Calculated properties

compound	symmetry	system	theory	remark	result	lab value
hexagonal Pd2Ge	P-62m	+4.5% biaxial strain in the (10-10) plane, other dimensions held	WC	-	electronic density of states near the Fermi level (within about 0.2 eV) 0.263 states/eV per atom	-
OsRuAl4	#12	-	HSE06	-	computed Eg (direct) 1.168 eV	-
Nb2Cr2CN	#99	ε_biax = -1.5% in the (001) plane	LDA	-	computed bandgap 0.00 eV	-
wurtzite InSb	P63mc	+2% biaxial strain in the (0001) plane	r2SCAN	without LO-TO splitting	ω_max(Γ) 168 cm^-1	unstrained InSb (zincblende, F-43m): highest zone-centre phonon = 179.6 cm⁻¹ (300 K, polarized micro-Raman)